With DFT-PBE, we obtain for Mn3FeGe4 (space group R3, rhombohedral) (6 GPa) a computed bandgap energy of 0.00 eV.

Calculations on CdSiMoO6 (space group P312, trigonal) (+2.4% axial strain in the [1-100] direction) with HSE06@PBE yield a computed bandgap energy of 3.54 eV.

Calculations on orthorhombic perovskite BaTiO3 with DFT-PBEsol yield a computed bandgap energy of 2.33 eV. When BaTiO3 (tetragonal, P4mm) is measured, the band gap is 3.2 eV (approximate).

Calculations on TiMo6Al (space group Pm-3) with LAK yield a computed bandgap energy of 0.00 eV.

With revPBE, we obtain for RhCuAl2 (space group Fm-3m, cubic) a computed bandgap energy of 0.00 eV.

With DFT-HSE06, we obtain for RuNi3N (space group C2/m, monoclinic) a computed bandgap energy of 0.00 eV.

With DFT-PBEsol, we obtain for ordered Mg0.25Zn0.75O (space group P3m1, trigonal) (+0.8% (0001) biaxial strain) a computed bandgap energy of 1.11 eV. Experimentally, Mg0.25Zn0.75O (alloy, wurtzite, P63mc) has a band gap of 3.8 eV (film, 300 K, optical absorption).

Calculations on BaPbZr2O6 (space group Pmm2) (+3% uniaxial strain along [001], other dimensions held) with HSE06@PBE yield a computed bandgap energy of 4.91 eV.

Calculations on Al2BN3 (space group P3m1) (at 6 GPa) with HSE06@PBE yield a computed bandgap energy of 5.79 eV.

Calculations on Ba4Ti2PtO10 (space group Cmce, orthorhombic) (+1% axial strain in the [010] direction) with DFT-HSE06 yield a computed bandgap energy of 3.71 eV.

With LAK, we obtain for ReMoS4 (space group R3m, rhombohedral) a computed bandgap energy of 0.00 eV.

Calculations on a nanosheet of In5GaSe6 (isotropic in-plane strain of +1%) with DFT-PBEsol yield a computed bandgap energy of 1.47 eV.

Calculations on a nanosheet of InI3 with HSE06@PBE yield a computed bandgap energy of 2.71 eV.

Calculations on In2AlAs3 (space group Imm2, orthorhombic) with PBE0@PBE yield a computed bandgap energy of 1.58 eV.

Calculations on ScSbSe2Te (space group R3m, rhombohedral) with GW (G0W0 from PBE) yield a computed bandgap energy of 0.80 eV.

With DFT-HSE06, we obtain for Cu3Bi (space group Fm-3m, cubic) a computed bandgap energy of 0.00 eV.

Calculations on ThCu2Sn2 (space group P4/nmm, tetragonal) (+2% (001) biaxial strain) with r²SCAN+SOC yield a computed bandgap energy of 0.00 eV.

With rev-vdW-DF2, we obtain for rocksalt LaS (space group Fm-3m, cubic) (3 GPa) a computed bandgap energy of 0.00 eV. In the lab, LaS (Fm-3m) at ambient pressure shows a band gap of 0 eV (a metal, no gap).

Calculations on MnZnO3 (space group R32) (+3% biaxial strain in the (0001) plane) with DFT-HSE06 yield a computed bandgap energy of 2.97 eV.

With DFT-PBEsol, we obtain for InGa2Al2As5 (space group Cm, monoclinic) (+1% axial strain in the [010] direction) a computed bandgap energy of 0.54 eV.

Calculations on Na3NbO8 (space group I-42m, tetragonal) (-2% (001) biaxial strain) with HSE06@PBE (remark: doubtful: the step to a band edge, which was taken from another method's bands, may not hold here) yield a computed bandgap energy of 5.12 eV.

Calculations on NaHSeO4 (space group P2_1/c, monoclinic) with HSE06@PBE yield a computed bandgap energy of 5.78 eV.

With DFT-PBEsol, we obtain for CuAu-ordered CuInS2 (space group P-4m2, tetragonal) (2 GPa) (remark: doubtful: the gap is so narrow that the bands may be crossed or inverted) a computed bandgap energy of 0.06 eV. Experimentally, CuInS2 (chalcopyrite, I-42d) at ambient pressure has a band gap of 1.53 eV (single crystal, 300 K, spectroscopic ellipsometry).

With r²SCAN+rVV10, we obtain for WV3SeTe7 (space group Pm) (+1% biaxial strain in the (001) plane) a computed bandgap energy of 0.00 eV.